GGA-PBEsol run on tetragonal Na₄InBr₅ (I4/m, #87) finished: bulk modulus = 21 GPa
BLYP run on cubic CrIr₃ (Pm3̄m, #221), platinum dopant on an iridium site, on 1 of 24 sublattice sites finished: density of states within about 0.4 eV of the Fermi level = 0.781 states/eV per atom, spin polarisation near the Fermi level = 36.10 %, net spin moment of the cell = 10.56 μB, largest spin moment on one atom = 1.777 μB
OFR2 run on Pt2BiSe3 (R-3m) finished: density of states within about 0.4 eV of the Fermi level = 0.447 states/eV per atom
HSE06 hybrid DFT run on NaCl-type SnSe (remark: doubtful: the k-points may have missed a band edge, or a crossing of bands) finished: calculated widest gap near the Fermi level = 0.291 eV, calculated gap between filled and empty levels = 0.291 eV; vs observed: SnSe (orthorhombic (GeS-type, Pnma)): band gap = 0.99 eV (single crystal, 20 K, x-polarised optical absorption)
GGA-PBEsol run on orthorhombic Li₂MnSiO₄ (Pmn2₁, #31) finished: calculated widest gap near the Fermi level = 1.940 eV, calculated gap between filled and empty levels = 1.940 eV
GGA-PBEsol run on InBiO2, (10-10) film, about 9 Å thick (on the ordered crystal's own axes) finished: density of states within about 0.2 eV of the Fermi level = 0.194 states/eV per atom
rVV10 run on GeI2 (R-3m), sheet, 1 layer finished: electron affinity = 3.95 eV
MACE-MPA-0 (machine-learned potential) run on tetragonal CaRh₂GaSi (100) surface (P4/nmm, #129), 6.2 Å thick finished: surface energy = 1.20 J/m2